DFT results

W4S3Se4Te in No. 156
functional: r2SCAN+D3(BJ)
lattice constant a: 3.274 Å
cell length c: 25.96 Å
ρ: 8.787 g/cc
nearest-neighbor distance averaged over all atoms: 2.498 Å
shortest bond length from Se to its first coordination sphere: 2.518 Å
distance from Se to its farthest first-shell neighbor: 2.532 Å

B5P3As2 in R3m
functional: DFT-PBEsol
conduction-band effective mass: 0.30 m0

RhCo in No. 227
functional: DFT-PBEsol
remark: doubtful: it includes the strain energy of another functional's geometry
energy relative to the ordered R-3m structure: -4.493 meV atom⁻¹

RuRhCo2 in No. 123
functional: PW91
total magnetic moment per atom: 0.54 μB per atom

MgH4ZnO4 in No. 10, +2.4% biaxial strain parallel to (100), zero out-of-plane strain
functional: r2SCAN+D3(BJ)
calculated min. direct gap: 3.635 eV

α-AlPO4, at 10 gigapascals
functional: RPBE
remark: doubtful
hole eff. mass (directional harmonic avg.): 4.707 m0

Al2PN in No. 115
functional: DFT-r2SCAN
mean atomic volume: 14.8 Å^3/atom

Bi2Pd in I4/mmm
functional: r2SCAN+rVV10
single-crystal elastic constant C13: 45.60 GPa
single-crystal elastic constant C33: 66.89 GPa
single-crystal elastic constant C44: 13.43 GPa
ν_VRH: 0.375
speed of sound (longitudinal, polycrystalline): 2.649 km/s
polycrystalline transverse sound velocity: 1.184 km/s

Cu3N in Pm-3m
functional: DFT-r2SCAN
mean atomic volume: 13.7 Å^3/atom
experimental value: volume = 13.87 Å³/atom (diffraction)

AlB2P2Sb in No. 156
functional: DFT-PBE
polycrystalline transverse sound velocity: 4.417 km/s
Debye temperature ΘD from the average sound velocity: 564.8 K

GaAl2BP4 in No. 8
functional: DFT (LDA)
calculated min. direct gap: 0.661 eV

Hf2Ti2CN3 in No. 160, +2% equibiaxial strain in (0001)
functional: DFT (LDA)
mean atomic volume: 10.6 Å^3/atom